CaFe4Al8 (I4/mmm): theory against experiment

### Lattice constant c
| source | value | notes |
|---|---|---|
| r²SCAN | 5.028 Å | calculated |
| expt. | 5.077 Å | single crystal, 295 K, single-crystal XRD |
| expt. | 4.89 Å | ThMn12 type, X-ray diffraction |

### Lattice constant a
| source | value | notes |
|---|---|---|
| r²SCAN | 8.757 Å | calculated |
| expt. | 8.777 Å | single crystal, 295 K, single-crystal XRD |